Computed values

DFT (r2SCAN) run on SrAl2TiO6 (P4/mmm) finished: hole effective mass (harmonic mean over directions) = 0.667 m_e
DFT (PBEsol) run on tetragonal TiTaGe2 (P4/mmm) finished: DOS within ~0.2 eV of EF = 0.819 states/eV per atom, ⟨vF⟩ = 3.928 10⁵ m/s
PBE+D3 run on InTe (Fm-3m), at 4 GPa (remark: without LO-TO splitting) finished: highest phonon wavenumber at q = 0 (without LO–TO splitting) = 102 cm-1
revTPSS run on HfWCSi (R3m) finished: average volume per atom = 14 Å^3/atom
DFT (PBEsol) run on trigonal ordered In0.5Ga0.25Al0.25N (P3m1), P3m1 atomic arrangement with 30% mixed pairs finished: ρ_calc = 6.034 g cm⁻³, average nearest-neighbor distance = 1.981 angstrom, a-axis length = 3.332 angstrom, unit cell dimension c = 21.89 angstrom
MACE-MPA-0 (machine-learned potential) run on tetragonal Sr2ZrSnO6 (P4/mmm) finished: average volume per atom = 14 Å^3/atom
PBE+U run on monoclinic Co7ZnO8 (Cm) finished: magnetic moment per atom = 0.2 Bohr magnetons per atom
DFT (PBE) run on rhombohedral InGaNAs (R3m), under uniaxial strain of -1% in the [0001] direction finished: a-axis length = 3.821 angstrom, unit cell dimension c = 18.58 angstrom, ρ_calc = 5.800 g cm⁻³, average nearest-neighbor distance = 2.154 angstrom, minimum distance from Ga to its nearest neighbors = 1.958 angstrom, longest Ga–neighbour distance in the first coordination sphere = 1.958 angstrom
rSCAN run on Nb3Ta3Al2 (Pmm2) (remark: doubtful: it includes the strain energy of another functional's geometry) finished: ΔEf = -0.2 eV per atom
DFT (PBEsol) run on Ba3ZrRu2O9 (P-3m1) (remark: doubtful: it includes the strain energy of another functional's geometry) finished: ΔEf = -2.4 eV per atom
MACE-MPA-0 (machine-learned potential) run on trigonal ScGaAlN3 (P3m1) finished: lowest optical phonon frequency at Γ (imaginary shown as negative) = 111.8 cm-1
PBE+D3(BJ) run on WS2 (P63/mmc), +2.4% biaxial strain in the (0001) plane finished: average volume per atom = 18 Å^3/atom [lab value: unstrained WS2 (P63/mmc): volume = 17.68 Å³/atom (diffraction)]
DFT (PBE) run on rhombohedral TaNbVC2 (R3m), under uniaxial strain of +0.75% in the [0001] direction finished: average volume per atom = 12 Å^3/atom
DFT (PBEsol) run on ilmenite (TiFeO3), +4.5% shear deformation between [1-100] and [0001] finished: average nearest-neighbor distance = 1.915 angstrom, minimum distance from Fe to its nearest neighbors = 2.004 angstrom, longest Fe–neighbour distance in the first coordination sphere = 2.210 angstrom
DFT (LDA) run on GaAl3As3Bi (R3m) finished: ΔEf = -0.3 eV per atom
EAM (force field) run on tetragonal Al2Cu (I4/mcm), P = 9 GPa finished: average volume per atom = 14 Å^3/atom [lab value: Al2Cu (I4/mcm) at ambient pressure: volume = 14.96 Å³/atom (diffraction)]
DFT (PBE) run on trigonal ordered Mg0.5Zn0.5Se (P3m1) finished: static dielectric constant = 9
DFT (r2SCAN) run on orthorhombic Ti3W3Ir2 (Pmm2), -2.4% biaxial strain parallel to (001) finished: average volume per atom = 15 Å^3/atom
DFT (PBE) run on tetragonal Au4HfS4 (I-42m) finished: a-axis length = 5.979 angstrom, unit cell dimension c = 11.71 angstrom, ρ_calc = 8.683 g cm⁻³, average nearest-neighbor distance = 2.508 angstrom
PET-OMat-S (machine-learned potential) run on orthorhombic ordered Hg0.25Zn0.75Se0.5Te0.5 (Pmm2) finished: average volume per atom = 28 Å^3/atom
MACE-MPA-0 (machine-learned potential) run on Ni6AuCu2Sn3 (P-3m1), +1% biaxial strain in the (0001) plane finished: average volume per atom = 14 Å^3/atom
DFT (PBE) run on monoclinic ordered Mg0.25Cd0.5Zn0.25Te (Cm), under uniaxial strain of -1% in the [001] direction finished: longest Zn–neighbour distance in the first coordination sphere = 2.734 angstrom, average Poisson strain = 0.321 %
DFT (r2SCAN) run on trigonal RuCo2Si6 (P-3m1) finished: ΔEf = -0.4 eV per atom
WC run on rhombohedral NiZnTi2O6 (R3) (remark: doubtful) finished: hole effective mass (harmonic mean over directions) = 4.342 m_e
DFT (PBEsol) run on hexagonal dicobalt silicide (P63/mmc), P = 4 GPa finished: calculated bandgap = 0.0 eV [lab value: Co2Si (Pnma) at ambient pressure: band gap = 0 eV (metallic, no gap)]
BLYP run on tetragonal Na2PdI6 (I4/mmm) (remark: doubtful: it includes the strain energy of another functional's geometry) finished: ΔEf = -0.5 eV per atom
hybrid DFT (HSE06) run on monoclinic ordered AlSe0.875S0.125 (Cm), in the Ga8Se7S lattice finished: calculated minimum direct energy gap = 1.704 eV
DFT (r2SCAN) run on triclinic HfTi5N6 (P-1), +2.4% biaxial strain parallel to (100) finished: longest Hf–neighbour distance in the first coordination sphere = 2.219 angstrom, out-of-plane strain ε⊥ for the (100) orientation = -1.120 %
DFT (r2SCAN) run on matlockite-type SrFBr (P4/nmm), -1% uniaxial strain along [110] finished: conduction-band effective mass = 0.52 m_e
DFT (PBEsol) run on cubic W2MoCo (Fm-3m), under uniaxial strain of +1.6% in the [111] direction finished: average volume per atom = 14 Å^3/atom
DFT (PBEsol) run on Sr2ZrTiO6 (P4/mmm) finished: a-axis length = 5.664 angstrom, unit cell dimension c = 4.041 angstrom, ρ_calc = 5.255 g cm⁻³, average nearest-neighbor distance = 2.142 angstrom
MACE-MPA-0 (machine-learned potential) run on tetragonal Fe3Co2Ni (P4/mmm) finished: ΔEf = 0.0 eV per atom